CsCl-type ZrZn by the RPA on the volume (on r²SCAN's orbitals) -> volume by the RPA 18.27 Å³ per atom [measured: volume = 18.56 Å³/atom (diffraction)]
magnesium tin nitride (Pna2_1, no. 33) by r2SCAN meta-GGA -> energy of formation -0.50 eV per atom
Cr3GaN (P-4m2, no. 115), wavelength: 633, thickness: 10 by r²SCAN, from the optical spectrum -> plasma energy of the free electrons 2.82 eV
YCuSn2 (Cmcm, no. 63) by r2SCAN meta-GGA -> energy of formation -0.40 eV per atom
ZnBeTe2 (I-42d, no. 122) by r²SCAN+rVV10 -> volume 25.1 Å³ per atom
(40-1)-oriented Nd3Pt8Ga3 surface (C2/m, no. 12) by r2SCAN meta-GGA -> surface energy 1.30 J/m²
InGa2AlO6 (P-1) by HSE06 hybrid DFT -> bulk modulus in HSE06 170.1 GPa, shear modulus in HSE06 79 GPa, Young's modulus in HSE06 206 GPa
Mg2Ni7 (C2/m), (130) surface by DFT (PBEsol) -> work function 4.44 eV
Ca3CrN3 (Cmcm, no. 63) by r2SCAN meta-GGA -> bulk modulus 94 GPa
CsNaSe (P4/nmm, no. 129) by r²SCAN+rVV10 -> net moment 0.00 μB per atom
(100)-oriented ordered GaSb0.25As0.75 surface (P-43m, no. 215) by r2SCAN meta-GGA -> surface energy 0.85 J/m²
LuRhGe (Pnma, no. 62) by r²SCAN+rVV10 -> bulk modulus 144 GPa
Na2CoGaO4 (R-3m) by HSE06 hybrid DFT -> calculated band gap 4.27 eV
(20-1)-oriented RbRh5S8 surface (C2/m, no. 12) by r2SCAN meta-GGA -> surface energy 0.39 J/m²
(111)-oriented NaSr2AlP3 surface (C2/m, no. 12) by r2SCAN meta-GGA -> surface energy 0.72 J/m²
LiTlCl4 (C2/m, no. 12) by r²SCAN+rVV10 -> net moment 0.00 μB per atom
huntite CaMg3(CO3)4 by r2SCAN meta-GGA -> net moment 0.00 μB per atom
CoPtF6 (R-3, no. 148) by the RPA on the spins' coupling (on r²SCAN+U's orbitals) (remark: too small to rank the orders) -> lead of parallel spins by the RPA 0.0 meV per magnetic atom
CaMg4Au (Pmma, no. 51) by r2SCAN meta-GGA -> net moment 0.00 μB per atom
Hg2CdTe2Se (Cmc21) by r2SCAN meta-GGA -> shear modulus 14 GPa, Young's modulus 37 GPa
MgFeGe2O6 (C2/c, no. 15) by r²SCAN+U -> calculated band gap 1.78 eV
rutile germanium oxide (P4_2/mnm, no. 136) by derived from AFQMC on cohesion (with the RPA's size correction) -> correlation contribution to the cohesive energy 2.23 eV per atom
BiSbTe3 (R3m), (0001) surface by r²SCAN+rVV10 -> surface energy 0.16 J/m²
ordered AlAs0.75P0.25 (P-43m, no. 215) by HSE06 hybrid DFT -> calculated least direct gap 2.00 eV